First-principles data

Experiment gives Zn3Ta2O8 (C2/c) a volume of 12.26 Å³/atom (diffraction).
Q: What does DFT (r2SCAN) give for Zn3Ta2O8 [C2/c]?
A: The V/N is 12 Å^3/atom.

Task: estimate the hybrid DFT (HSE06) result for rhombohedral La$_{4}$Ba$_{3}$O$_{9}$ [R3, rhombohedral].
Answer: V/N 20 Å^3/atom

In experiments on Nb2Cs3S11 (P21/c), the volume is 29.50 Å³/atom (diffraction).
Task: estimate the r2SCAN+rVV10 result for monoclinic Nb$_{2}$Cs$_{3}$S$_{11}$ [P2$_{1}$/c, monoclinic].
Answer: V/N 29 Å^3/atom

Q: What does DFT (r2SCAN) give for tetragonal Sc$_{5}$AsSe$_{4}$ [I4/m, tetragonal]?
A: The V/N is 20 Å^3/atom.

Q: What does DFT (r2SCAN) give for rhombohedral WLu$_{6}$O$_{12}$ [R$\bar{3}$, rhombohedral]?
A: The V/N is 13 Å^3/atom.

Q: What does DFT (r2SCAN) give for triclinic ordered AgCd$_{0.5}$Zn$_{1.5}$GaSe$_{4}$ [P1, triclinic]?
A: The V/N is 25 Å^3/atom.

Task: estimate the r2SCAN+rVV10 result for orthorhombic Gd$_{4}$O$_{4}$Se$_{3}$ [Amm2, orthorhombic].
Answer: V/N 18 Å^3/atom

Q: What does DFT (r2SCAN) give for orthorhombic Zr$_{4}$BN [Cmmm, orthorhombic]?
A: The V/N is 17 Å^3/atom.

Q: What does hybrid DFT (HSE06) give for triclinic RuP$_{3}$ [P$\bar{1}$, triclinic]?
A: The V/N is 15 Å^3/atom.

Task: estimate the DFT (r2SCAN) result for tetragonal CsN$_{3}$.
Answer: V/N 22 Å^3/atom

Q: What does DFT (r2SCAN) give for monoclinic Sn$_{2}$BaLi$_{3}$ [C2/m, monoclinic]?
A: The V/N is 25 Å^3/atom.

Q: What does DFT (r2SCAN) give for monoclinic Ho$_{5}$SiSe$_{5}$ [C2/m, monoclinic]?
A: The V/N is 26 Å^3/atom.

Q: What does DFT (r2SCAN) give for Sc5Pt4Hg [P4/mmm]?
A: The V/N is 18 Å^3/atom.

Q: What does r2SCANh give for hexagonal TlCsO$_{2}$ [P6$_{3}$/mmc, hexagonal]?
A: The V/N is 18 Å^3/atom.

Task: estimate the r2SCAN+rVV10 result for orthorhombic Au$_{2}$SrSiSe$_{4}$ [I222, orthorhombic].
Answer: V/N 26 Å^3/atom

Q: What does DFT (r2SCAN) give for orthorhombic Cu$_{3}$Sc [Pmmn, orthorhombic]?
A: The V/N is 14 Å^3/atom.